compound & symmetry & system & method & remark & result & experiment \\
\hline
BaCaAg2As2 & P-3m1 & - & PBEsol+D3(BJ) & - & polycrystalline shear modulus in the Voigt-Reuss-Hill approximation 39.10 GPa; Young's modulus E in the Hill approximation 97.51 GPa; c11 150.2 GPa; c12 52.74 GPa; c13 37.38 GPa & - \\
Ti2C & Fd-3m & Y substituting for Ti, 12.5% Y & HISS & - & density of states within about 0.4 eV of the Fermi energy 0.393 states/eV per atom & - \\
Bi2OS2 & Cmc21 & Sb substituting for Bi (3-fold site), 1 in 12 & DD-RSH-CAM & - & theoretical largest E_g near the Fermi energy 1.998 eV; theoretical energy gap between occupied and unoccupied states 1.998 eV & undoped Bi2OS2 (tetragonal layered, CeOBiS2 type, P4/nmm): band gap 0.99 eV (powder, diffuse reflectance) \\
Ag3Ga2Al6 & R-3m & - & PBEsol+D3(BJ) & doubtful & density of states within about 0.4 eV of the Fermi energy 0.335 states/eV per atom & - \\
Al2WO6 & P-31m & (11-20) surface, 4.8 Å film & HSE06 & - & γ_surf 1.13 J m-2 & - \\
TaCo6Al5 & Cmmm & (010) surface, 6.1 Å film & r2SCAN & doubtful & γ_surf 2.10 J m-2 & - \\
Ca2Cr3O8 & C2/m & (110) surface, 15.3 Å film & r2SCAN & doubtful: it includes the strain energy of another functional's geometry & γ_surf 0.86 J m-2 & - \\
A15 Mo3Ir & - & substitutional Cd on the Mo site, 1 in every 24 substituted & HSE06 & - & density of states within about 0.4 eV of the Fermi energy 0.678 states/eV per atom & - \\